Ti3ReNi2 [P4/mmm] by LDA (VWN) -> calculated band gap 0.00 eV
AuMo₂C [R3̄m] by GGA-PBEsol -> mean ρ0 × λ over crystal directions 9.489 10⁻¹⁶ Ω m², ρ0λ within the basal plane 10.40 10⁻¹⁶ Ω m², ρλ product along [001] 8.078 10⁻¹⁶ Ω m², Poisson's ratio (Voigt–Reuss–Hill average) 0.318, polycrystalline P-wave velocity 5.488 km s⁻¹, S-wave velocity of the polycrystalline material 2.835 km s⁻¹
orthorhombic BaSi₂ [Pnma], uniaxial strain ∥ [001]: +1.5%, transverse dimensions constant by r2SCAN meta-GGA (remark: without LO-TO splitting) -> highest Γ-point phonon frequency 503 cm⁻¹ [observed: BaSi2 (orthorhombic, Pnma): highest zone-centre phonon 486 cm⁻¹ (film, Raman microscopy)]
AgNb₈ [I4/mmm], (001)-plane biaxial strain: +0.5% by PET-OMat-S (machine-learned potential) -> frequency of the lowest Γ-point optical mode (negative values denote imaginary frequencies) 96.79 cm⁻¹
WMgO₄ [C2/c] by evGW0@r2SCAN -> calculated band gap 6.35 eV [observed: WMgO4 (wolframite, P2/c): band gap 4.06 eV (direct, optical absorption)]
wurtzite BeO, -1.5% [0001] uniaxial strain by r2SCAN meta-GGA -> frequency of the lowest Γ-point optical mode (negative values denote imaginary frequencies) 343.1 cm⁻¹, average lattice thermal conductivity at room temperature 371.4 W/m-K, lattice thermal conductivity perpendicular to the c axis at room temperature 367.5 W/m-K, lattice contribution to the c-axis thermal conductivity at room temperature 379.2 W/m-K, isotopically pure lattice thermal conductivity κ_pure at room temperature, averaged over x, y and z 379.9 W/m-K [observed: unstrained BeO (P63mc): thermal conductivity 260 W/(m K) (ceramic, 293 K), thermal conductivity 2.2 W/(cm K) (ceramic, 99.5% BeO); unstrained BeO (bromellite, P63mc): thermal conductivity 370 W/(m K) (in the basal plane)]
WScMg₂S₅O [P1] by HSE06 hybrid DFT -> calculated band gap 0.00 eV
TiV2SnS8 [P2/m] by r2SCAN+D3(BJ) -> average DOS within approximately ±0.4 eV of the Fermi level 0.384 states/eV per atom, degree of spin polarisation around EF 77.63 %, maximum site-projected spin moment 1.212 μ_B
In2S3 [Imm2], -1% uniaxial strain along [100] by r2SCAN meta-GGA -> mean atomic volume 26.6 A^3/atom [observed: unstrained In2S3 (R-3c): volume 21.83 Å³/atom (diffraction)]
HgNi [Pm-3m] by HSE06 hybrid DFT (remark: without LO-TO splitting) -> highest Γ-point phonon frequency 178 cm⁻¹
TlLiCs₂Cl₆ [Fm3̄m] by SevenNet-l3i5 (machine-learned potential) -> mean atomic volume 29.9 A^3/atom
Zn₆Ti₃Si₂Ge [C2/m] by PET-MAD-S 1.6 (machine-learned potential) -> formation energy -0.35 eV atom⁻¹
SnZrScN [P6̄m2], at the lattice parameters of ScTiSnN by HISS -> average DOS within approximately ±0.2 eV of the Fermi level 0.225 states/eV per atom
Al6P3As2Sb [P-4m2] by GGA-PBEsol -> elastic stiffness c13 56.90 GPa, elastic stiffness c33 110.2 GPa, elastic stiffness c44 50.72 GPa, Poisson's ratio (Voigt–Reuss–Hill average) 0.275, Vickers hardness (empirical model) 6.022 GPa, polycrystalline P-wave velocity 6.301 km s⁻¹
SnAg₂F₆ [P3̄1m] by r2SCAN meta-GGA -> formation energy -2.07 eV atom⁻¹
NbTi2AlB [P4/mmm], on the lattice of HfTi2AlB by r2SCAN meta-GGA (remark: without LO-TO splitting) -> highest Γ-point phonon frequency 697 cm⁻¹
Rb2Li2SeTe [P4mm] by GGA-PBEsol (remark: without LO-TO splitting) -> highest Γ-point phonon frequency 338 cm⁻¹
Nb2CN [Pmma] by PET-OMat-S (machine-learned potential) -> mean atomic volume 11.1 A^3/atom
AlGaO₃ [R32] by PET-OMAD-S (machine-learned potential) -> mean atomic volume 9.1 A^3/atom
CdAgAsS₄ [I4̄] by HSE06 hybrid DFT -> calculated lowest direct band-gap energy E_dir 2.589 eV
ZnAu₂Sr₂Si₅ [Amm2] by r2SCAN meta-GGA -> a 6.274 Å, b-axis lattice constant 6.195 Å, lattice parameter c 10.15 Å, ρ 6.525 g cm⁻³, average nearest-neighbour interatomic distance 2.676 Å, d_min(Zn–first shell) 2.591 Å
Pt₃NiSi₈ [Pm3̄m] by PET-OMAD-S (machine-learned potential) -> S-wave velocity of the polycrystalline material 1.796 km s⁻¹, θD^el 245.1 K
2H-WSe₂, external pressure of 1.5 GPa by r2SCAN+rVV10 -> mean atomic volume 20.0 A^3/atom [observed: WSe2 (P63/mmc) at ambient pressure: volume 20.15 Å³/atom (diffraction)]
hexagonal GaP by DFT-LDA -> mean atomic volume 20.1 A^3/atom [observed: GaP (F-43m): volume 20.24 Å³/atom (diffraction)]